GdMg2Au in Cmcm by r2SCAN meta-GGA -> maximum local moment m_max 7.24 μB, saturation magnetisation μ_0M_s 0.00 T, absolute spin polarisation at the Fermi level 0.00 %, ferromagnetic stabilization energy relative to the lowest competing magnetic order -7 meV per magnetic atom
Hg2SnS2Br2 in P2_1/c by r2SCAN+rVV10 -> density ρ 6.34 g/cm^3, energy above the lowest-energy combination of other phases 8 meV per atom, crystal binding energy relative to isolated atoms 2.51 eV per atom
Sm2RhGe3 in P6_3/mmc by r2SCAN meta-GGA (remark: 4f moments left out) -> net spin moment 0.00 μ_B/atom
HfAs2 in Pnma, (210) surface by r2SCAN meta-GGA -> work function φ 4.60 eV
wurtzite GaP in P6_3mc by r2SCAN meta-GGA -> formation enthalpy -0.52 eV per atom; vs observed: GaP (F-43m): formation enthalpy = -100 kJ/mol (298 K, thermochemical tables)
thortveitite-type Sc2Ge2O7 in C2/m by derived from a search for surface states (r2SCAN) -> fraction of the bulk semilocal band gap retained at the surface 92 %
Cs2Cu2TiTe4 in C222 by r2SCAN+rVV10 -> bulk elastic modulus 28 GPa
Al9Sb8N in P1 by r2SCAN meta-GGA -> mean atomic volume 26.9 Å³/atom
Er3Pd8Sb4 in Fm-3m, (100) surface by r2SCAN meta-GGA -> specific surface energy 1.08 J/m2
B2 IrAl by r2SCAN meta-GGA -> formation enthalpy -1.04 eV per atom; vs observed: formation enthalpy = -185.5 kJ/mol, or -0.9613 eV/atom (powder, direct synthesis calorimetry)
Ti2Ge in I4/mcm, (001) surface by r2SCAN meta-GGA -> work function φ 4.37 eV
Ag3CdIn in P2_1/m by r2SCAN meta-GGA -> mean atomic volume 18.9 Å³/atom
antiperovskite Er3InN by r2SCAN meta-GGA -> bulk elastic modulus 100 GPa
Y2MnSbO7 in Imma by r2SCAN (on a learned potential's structures, which DFT didn't relax again where its forces were small, with any size correction from that potential's own relaxations) -> 3D O vacancy migration barrier 1.51 eV
Rh3Sn2Si in P1 by r2SCAN meta-GGA -> mean atomic volume 16.0 Å³/atom
La3BiO6 in Ibca by r2SCAN meta-GGA -> average surface energy of the equilibrium crystal shape 0.64 J/m2, area fraction of the dominant facet family in the Wulff shape 84 %, particle flatness (Wulff model) 1.02, elongation of the equilibrium crystal habit 1.01, equilibrium crystal shape (ECS) sphericity Ψ 0.88, E_f of a 5 nm nanoparticle -2.955 eV per atom
ScTi3N4 in Cmmm by DFT-LDA -> bulk elastic modulus 297 GPa
CrTi2O5 in Cmcm by r2SCAN+U -> maximum local moment m_max 2.93 μB, saturation magnetisation μ_0M_s 0.00 T, ferromagnetic stabilization energy relative to the lowest competing magnetic order -4 meV per magnetic atom
wurtzite-derived MgGeN2, gap: HSE06 by the Bethe-Salpeter equation (on r2SCAN's bands) -> BSE-calculated electron–hole binding energy of the lowest-lying spin-singlet exciton 0.157 eV, first bright exciton energy above S1 0.000 meV, energy of the first non-dark singlet exciton relative to the lowest singlet 0.000 meV
Th2FeAl4Ge2 in I4/mmm by r2SCAN meta-GGA -> formation enthalpy -0.51 eV per atom
CoTeO3 in Pnma by r2SCAN+U -> formation enthalpy -1.21 eV per atom
2H-BaNiO3 by r2SCAN+U -> G 30 GPa, modulus of elasticity in tension 81 GPa
Ti5NbFe4 in P4/mmm by r2SCAN meta-GGA -> mean atomic volume 13.7 Å³/atom
TiIrZn in P-3m1 by r2SCAN meta-GGA -> bulk elastic modulus 193 GPa